## LiV2O5 (Cmc2_1, no. 36)
r²SCAN+U results
heat of formation: -2.41 eV per atom

## AcB4 (P4/mbm)
DFT-r2SCAN results
ρ: 7.46 g/cm^3
formation energy with respect to competing phases: 88 meV/atom
cohesive energy: 6.14 eV per atom
N(EF): 0.11 per eV per atom

## MnFe8Rh3 (Pmmm, no. 47), (102) face
DFT-r2SCAN results
specific surface energy: 2.49 J/m^2

## ZnInGeAs3 (C222_1, no. 20)
r²SCAN+rVV10 results
ρ: 5.47 g/cm^3
formation energy with respect to competing phases: 25 meV/atom
cohesive energy: 3.16 eV per atom

## PtGa2Te4 (P-3m1)
HSE06+D3 results
heat of formation: -0.40 eV per atom

## RuSi2 (Cmce)
DFT-r2SCAN results
heat of formation: -0.56 eV per atom
experiment: RuSi2 (phase not stated): formation enthalpy = -16 kcal/mol, or -0.231 eV/atom (298 K)

## Y4Ga2N (I4/mmm, no. 139)
DFT-r2SCAN results
shear elastic modulus: 42 GPa
elastic modulus: 107 GPa

## La2NiTiO6 (P-1, no. 2)
r²SCAN+U results
theoretical minimum direct band gap: 2.44 eV
theoretical SOC-corrected band gap: 2.41 eV

## HgCd3Se4 (P-43m, no. 215)
r²SCAN+rVV10 results
ρ: 6.21 g/cm^3
formation energy with respect to competing phases: 9 meV/atom
cohesive energy: 2.54 eV per atom

## KPb4LaSe6 (I4_1/amd, no. 141)
r²SCAN+rVV10 results
ρ: 6.92 g/cm^3
formation energy with respect to competing phases: 31 meV/atom
cohesive energy: 3.93 eV per atom

## alpha-ZrNI (Pmmn), temperature: 300, bands: hse06, carriers: electrons, doping: 18
AMSET without the carriers' screening of phonons (r²SCAN's bands fitted to HSE06's, without spin-orbit coupling) results
n-type carrier mobility at room temperature computed with AMSET: 106 cm² V⁻¹ s⁻¹
AMSET-calculated n-type mobility at room temperature along the axis with the second-highest mobility: 151 cm² V⁻¹ s⁻¹
POP share of the total electron scattering rate at room temperature (pure crystal): 87 %
electron POP scattering rate at room temperature (undoped crystal): 31.9 per ps
AMSET-calculated drift mobility μn at an electron density of 10¹⁸ cm⁻³ and 300 K: 78 cm² V⁻¹ s⁻¹
AMSET electrical conductivity at room temperature and an electron concentration of 10¹⁸ cm⁻³: 12 S/cm

## NaGeB3 (R-3m, no. 166)
DD-r²SCANH with spin-orbit coupling results
energy by which the lowest direct gap exceeds the band gap with the DD-r2SCANH functional: 0.31 eV

## Ni2CrWO8 (Amm2)
DFT-r2SCAN results
largest atomic magnetic moment: 1.61 μ_B
saturation magnetization: 0.00 T
ferromagnetic stabilization energy relative to the lowest competing magnetic order: -11 meV per magnetic atom

## Sn2SiS4 (P2_1, no. 4)
r²SCAN+rVV10 results
theoretical band gap: 1.94 eV
experiment: Sn2SiS4 (monoclinic, P21/c): band gap = 2.0 eV

## ScNi2B2C (I4/mmm, no. 139), (101) face, no spin
DFT-r2SCAN results
vacuum work function: 3.08 eV

## AgP3Se6 (C2)
r²SCAN+rVV10 results
bulk modulus B: 25 GPa

## Mg6GeSb (P4/nmm, no. 129), (203) face
r²SCAN+rVV10 results
specific surface energy: 0.76 J/m^2

## Fe5O8 (P4_32_12, no. 96)
r²SCAN+U results
shear elastic modulus: 56 GPa
elastic modulus: 149 GPa

## CsCuSiS4 (I4/mcm, no. 140), element: Cu
harmonic phonons in HSE06 (as a correction to r²SCAN's) results
lowest HSE06 optical phonon frequency at Γ (negative if imaginary): 28 1/cm
ω_max(Γ) (HSE06, no LO-TO splitting): 612 1/cm
lowest phonon frequency at cell-doubling wavevectors (HSE06, negative if imaginary): 20 1/cm
frequency of the most unstable phonon mode in HSE06 (negative, or 0 if all modes are stable): 0 1/cm
maximum phonon frequency (HSE06): 625 1/cm
first moment of the normalized HSE06 phonon DOS: 230 1/cm

## YScPo2 (P-3m1, no. 164)
DFT-r2SCAN results
magnetization M: 0.00 μB/atom

## KNa3Li4(O2)4 (P-3m1, no. 164), (01-12) face
DFT-r2SCAN results
remark: may be polar
specific surface energy: 0.73 J/m^2

## HgCd3Te4 (P-43m), temperature: 300
r²SCAN+rVV10 results
r2SCAN-BTE phonon thermal conductivity at room temperature, maximised over all directions: 1.22 W/mK
isotope-pure κph at room temperature, averaged over directions (BTE, r2SCAN): 1.23 W/mK
4ph share of heat-carrying phonon scattering at room temperature in vdW-corrected r2SCAN: 38 %
mean free path above which phonons carry half of the heat at room temperature (Boltzmann transport, r²SCAN): 13.8 nm
r2SCAN-BTE κl ∥ a at room temperature: 1.22 W/mK
b-axis κl at room temperature obtained by solving the BTE with the r²SCAN functional: 1.22 W/mK

## ThMg2Bi2 (P-3m1)
DFT-r2SCAN results
heat of formation: -0.34 eV per atom

## Pb2CoMnO6 (R3)
r²SCAN+U results
energy of the next band above the CBM at the same k-point, relative to the CBM: 1.94 eV
smallest energy separation to the next band among states near the valence band maximum: 0.77 eV
mh* along the lightest direction: 2.27 m_e
highest hole effective mass in any crystal direction: 3.77 m_e
depth of the highest opposite-spin valence state below the valence band maximum: 0.19 eV
VB1–VB2 splitting at the VBM: 1.18 eV

## SrNbO3 (Imma, no. 74)
DFT-r2SCAN results
average volume per atom: 13.1 Å3/atom
experiment: SrNbO3 (Pnma): volume = 13.07 Å³/atom (diffraction)

## Be2TeSe (Pna2_1, no. 33), (320) face
DFT-r2SCAN results
valence band maximum below the vacuum level: 5.89 eV

## CaMgMn2O4 (Pmn2_1, no. 31)
DFT-HSE06 results
theoretical minimum direct band gap: 3.09 eV

## Cu2H (P-3m1, no. 164)
r²SCAN+rVV10 results
ρ: 8.46 g/cm^3
formation energy with respect to competing phases: 104 meV/atom
cohesive energy: 3.42 eV per atom
N(EF): 0.15 per eV per atom

## LuBeF5 (Pnma)
PBE0 results
total (electronic + ionic) dielectric constant: 6.5

## Zn10Si9As14P2Te4 (C2, no. 5)
r²SCANh results
theoretical band gap: 1.92 eV

## GaAs5 (Pna2_1, no. 33)
r²SCAN+rVV10 results
magnetization M: 0.00 μB/atom

## Ca3MgZn6N6F2 (R3m)
DFT-r2SCAN results
heat of formation: -1.06 eV per atom